Computed values

Measurements on Ag2MoO4 (Fd-3m) find a volume of 14.45 Å³/atom (298 K, diffraction). hybrid DFT (HSE06) predicts that β-Ag₂MoO₄ has a V/N of 14.8 Å³/atom.
hybrid DFT (HSE06) predicts that monoclinic ordered SiTe₀.₅S₁.₅ in C2 has a calculated energy gap of 2.97 eV.
r²SCAN+rVV10 gives orthorhombic Mg1 Se2 in Pnnm a net magnetization of 0.00 μB per atom.
r²SCAN+U predicts that monoclinic Ni1 O3 Pt1 in C2/m has a Λ_50 (r2SCAN+U phonon BTE, 300 K) of 40.9 nm and a four-phonon contribution to the total scattering rate of heat-carrying phonons at 300 K (BTE, r2SCAN+U) of 7.8 %.
Boltzmann equation in PET-MAD, on a structure that the potential relaxed and DFT didn't gives Ba6HfNb4O18 in R-3m (temperature: 600) an off-diagonal fraction κ_OD/κ_L at 600 K (phonon Boltzmann transport, MLFF) of 37.90 %, a Γ_4ph/Γ_total of heat-carrying modes (600 K, BTE, ML potential) of 10.8 %, a phonon mean free path at which the normalized cumulative κ_L reaches 0.5 (BTE with an MLFF, T = 600 K) of 6.0 nm, an aa component of the lattice thermal conductivity tensor at 600 K (phonon Boltzmann equation, ML interatomic potential) of 1.88 W/(m·K), a κ_lat along the b axis at 600 K from the phonon Boltzmann equation with a machine-learned potential of 1.88 W/(m·K) and a κ_L,c(600 K) from MLIP + phonon BTE of 1.56 W/(m·K).
DFT (r2SCAN) predicts that the (11̄0) surface of triclinic As1 Cu1 Ga1 Ge1 P3 Si1 in P1 (remark: may be polar) has a surface energy per unit area of 0.95 J/m2.
DFT-PBEsol predicts that the (118) surface of tetragonal Cl1 P2 Rb2 Zn2 in I4/mmm has a work function Φ of 3.53 eV.
r²SCAN+rVV10 predicts that rhombohedral ordered Bi₂Te₁.₅S₁.₅ in R3m has a V/N of 30.3 Å³/atom.
DFT (r2SCAN) predicts that orthorhombic Ga1 La2 Li2 Pr4 in Amm2 (remark: 4f moments left out; the magnetic order is undecided) has a net magnetization of 0.00 μB per atom.
phonons alone in r²SCAN, at 300 K predicts that hexagonal Be1 Si3 Y2 in P6/mmm (spin-orbit: if heavy) has a phonon contribution to the electrical resistivity at 300 K of 23.72 μΩ cm and a r2SCAN electron mean free path at 300 K, including any spin-orbit correction of 11.2 nm.
Eliashberg theory (on r²SCAN's linear response, with PBEsol's spin-orbit correction) predicts that tetragonal Hf1 N2 Zr1 in P4/mmm (spin-orbit: if heavy) has an isotropic Eliashberg T_c of 13.1 K, an anisotropic Eliashberg T_c (r2SCAN, with any spin-orbit correction) of 13.8 K, a dimensionless e-ph coupling constant of 0.88, an α²F-weighted log-average phonon energy from r2SCAN, including any correction for SOC of 26.0 meV, a linear specific heat coefficient γ_el (r2SCAN, incl. any SOC correction) of 5.52 mJ/(mol K²) and a r2SCAN London penetration depth λ_L in the clean limit, including any SOC correction of 30 nm.
Boltzmann equation in the hybrid HSE06 gives Be3WN4 in P-43m (temperature: 300, grain: 20) a mean phonon thermal conductivity at 300 K from Boltzmann transport with the HSE06 hybrid functional of 57.46 W/(m·K), a lowest directional lattice thermal conductivity at 300 K from the Boltzmann transport equation with HSE06 of 57.46 W/(m·K), a lattice thermal conductivity anisotropy ratio κ_max/κ_min at 300 K (BTE, HSE06) of 1.00, a mode-averaged relative phonon linewidth ⟨Γ/ω⟩ (HSE06 + BTE, 300 K) of 0.40 %, an off-diagonal fraction κ_OD/κ_L at 300 K from phonon Boltzmann transport at the HSE06 level of 1.00 % and an average lattice thermal conductivity at 300 K for a grain size of 20 nm (HSE06) of 12.3 W/(m·K).
DFT (r2SCAN) gives the (110) surface of cubic In9 O8 in Fm3̄m a surface energy per unit area of 0.51 J/m2.
Experiment gives SnO2 (Pbcn) a band gap of 3.74 eV (film, optical transmission). DD-RSH-CAM with spin-orbit coupling predicts that alpha-PbO2-type SnO₂ in Pbcn has a calculated energy gap of 4.31 eV.
DFT (r2SCAN) gives tetragonal Bi1 Pd6 Zn1 in P4/mmm a calculated density of 11.95 g/cm^3, a formation energy with respect to competing phases of 19 meV/atom, an E_coh per atom of 3.84 eV atom⁻¹ and a density of states at the Fermi level of 0.73 per eV per atom.
DFT (r2SCAN) gives trigonal As6 F4 H6 Si11 in P3 an ε_∞ of 5.84, a lowest zone-centre optical mode frequency of 14 1/cm, a maximum phonon frequency ω_max at Γ (with NAC) of 2225 1/cm and a polar coupling factor 1/ε(∞) − 1/ε(0) of 0.0261.
HSE06+D3 gives Al2Si13P2S2 in P-4m2 a calculated direct band gap of 0.64 eV and a calculated density of 2.39 g/cm^3.
hybrid DFT (HSE06) predicts that monoclinic Na3 S6 Sc1 Y2 in C2/m has a calculated direct band gap of 3.50 eV.
r²SCAN+rVV10 gives trigonal Bi1 Cd1 I2 in P3̄m1 a formation energy from the elements of -0.51 eV atom⁻¹.
hybrid DFT (HSE06) gives CsNb3O8 in Cmcm a formation energy from the elements of -2.72 eV atom⁻¹.
a fit to the RPA's screening (on r²SCAN's bands) predicts that chalcopyrite ZnSiSb₂ has a range-separation parameter of the model dielectric function of 1.17 Å⁻¹.
hybrid DFT (HSE06) gives AlIrTeO6 in P42nm a calculated energy gap of 1.98 eV.
r²SCAN+rVV10 predicts that orthorhombic C3 Si1 in Pnnm has a net magnetization of 0.00 μB per atom.
r²SCAN+U predicts that tetragonal B2 Fe1 O4 in I4̄ has a calculated density of 3.94 g/cm^3 and a formation energy with respect to competing phases of 53 meV/atom.